DFT (PBE) run on orthorhombic Co4Pt (Pnma) finished: largest atomic magnetic moment = 1.80 μB, μ0M = 1.40 T, modulus of the electron spin polarization P(EF) = 62 %, energy advantage of parallel spin alignment over the best alternative arrangement = 102 meV per magnetic atom
DFT (r2SCAN) run on Tc3Ge (P63/mmc) finished: enthalpy of formation = 0.06 eV/atom
DFT (r2SCAN) run on hexagonal NbIrBe (P-62m) finished: enthalpy of formation = -0.64 eV/atom
DFT (r2SCAN) run on cubic Li2Ir6B (Fm-3m) finished: total magnetic moment per atom = 0.00 Bohr magnetons per atom
r²SCAN+U+rVV10 run on rhombohedral CuFeCl6 (R3) finished: enthalpy of formation = -0.78 eV/atom
DFT (r2SCAN) run on orthorhombic Cs4AgHgO4 (Cmmm) finished: enthalpy of formation = -1.02 eV/atom
DFT (PBE) run on monoclinic Nb3B8 (C2/m) finished: compression modulus = 253 GPa
HSEsol run on hexagonal Ba5Nb4S15 (P63/mmc) finished: total magnetic moment per atom = 0.00 Bohr magnetons per atom
r²SCAN+D4 run on AsN4S4F5 (P21/m) finished: mass density = 2.68 g cm⁻³, energy above the convex hull of competing phases = 274 meV/atom
r²SCAN+rVV10 run on NaLaTe4 (P4/nbm) finished: mass density = 5.76 g cm⁻³, energy above the convex hull of competing phases = 16 meV/atom, cohesive energy of the solid = 3.67 eV/atom
DFT (r2SCAN) run on URuB4 (Pbam) finished: V/N = 10.2 Å3/atom
DFT (r2SCAN) run on monoclinic Mn2NF (Cm) finished: largest atomic magnetic moment = 3.84 μB, μ0M = 0.00 T, modulus of the electron spin polarization P(EF) = 0.0 %, energy advantage of parallel spin alignment over the best alternative arrangement = -423.2 meV per magnetic atom
DFT (r2SCAN) run on triclinic Bi2OCl3F (P-1) finished: mass density = 5.93 g cm⁻³, energy above the convex hull of competing phases = 39 meV/atom, cohesive energy of the solid = 3.24 eV/atom
DFT (PBE) run on rhombohedral KIrTe2 (R-3m) finished: total magnetic moment per atom = 0.00 Bohr magnetons per atom
DFT (PBE) run on double perovskite barium gadolinium tantalate (I4/m) finished: mass density = 7.53 g cm⁻³, energy above the convex hull of competing phases = -41 meV/atom, cohesive energy of the solid = 6.57 eV/atom
DFT (r2SCAN) run on cubic Cs3TaSe4 (I-43m), ISPIN = 1 finished: V/N = 41.5 Å3/atom
DFT (r2SCAN) run on triclinic Li2Mg5Ni3O10 (P-1) (remark: the magnetic order is undecided) finished: largest atomic magnetic moment = 1.63 μB, energy advantage of parallel spin alignment over the best alternative arrangement = -1 meV per magnetic atom
AFQMC on cohesion (with the RPA's size correction) run on rhombohedral Pb2MgCdO6 (R3) finished: AFQMC atomization energy per atom = 4.11 eV/atom, proportion of the cohesion energy arising from correlation effects = 53 %
DFT (r2SCAN) run on NaBe2(BO3)F2 (P21) finished: total magnetic moment per atom = 0.00 Bohr magnetons per atom
DFT (r2SCAN) run on cubic MgRu2Si (Fm-3m) finished: elastic shear modulus = 92 GPa, elastic modulus (E) = 241 GPa
hybrid DFT (HSE06) run on trigonal Na6O(SO3)(SO4) (P3m1) finished: calculated minimum vertical gap between the valence and conduction bands = 4.50 eV
r²SCAN+U run on cubic K2FeAuF6 (Fm-3m) finished: mass density = 4.53 g cm⁻³, energy above the convex hull of competing phases = 182 meV/atom
DFT (PBE) run on hexagonal Co7Pt (P-6m2) finished: largest atomic magnetic moment = 1.77 μB, μ0M = 1.51 T, modulus of the electron spin polarization P(EF) = 67 %, energy advantage of parallel spin alignment over the best alternative arrangement = 97 meV per magnetic atom
hybrid DFT (HSE06) run on trigonal AgScTe2 (P-3m1) finished: calculated electronic band gap = 0.82 eV
DFT (r2SCAN) run on hexagonal YHfCo6B4 (P6/mmm), ISPIN = 1 finished: enthalpy of formation = -0.43 eV/atom
r²SCAN+U run on monoclinic Mg3Fe3O8 (C2/m) (remark: the magnetic order is undecided) finished: total magnetic moment per atom = 1.00 Bohr magnetons per atom
DFT (PBE) run on hexagonal Na2CdSn (P63/mmc) finished: V/N = 28.3 Å3/atom [observed: volume = 27.25 Å³/atom (diffraction)]
r²SCAN+rVV10 run on orthorhombic Cs5Rb3Sn4Cl16 (Pmc21) finished: calculated minimum vertical gap between the valence and conduction bands = 3.11 eV
DFT (r2SCAN) run on rhombohedral KGdPt3Sn (R3m) finished: enthalpy of formation = -0.68 eV/atom
hybrid DFT (HSE06) run on cubic Ac2S3 (actinium(III) sulfide) (Ia-3), ISPIN = 1 finished: enthalpy of formation = -2.42 eV/atom
DFT (r2SCAN) run on Rb2Cu3O4 (R-3m) finished: enthalpy of formation = -0.98 eV/atom
r²SCAN+rVV10 run on Ba2SnTe3 (Pmn21) finished: mass density = 5.33 g cm⁻³, cohesive energy of the solid = 4.03 eV/atom